Ti (Fm-3m); PET-OMat-S (machine-learned potential); volume: 17.2 Å^3/atom; vs experiment: Ti (P63/mmc): volume = 17.64 Å³/atom (diffraction)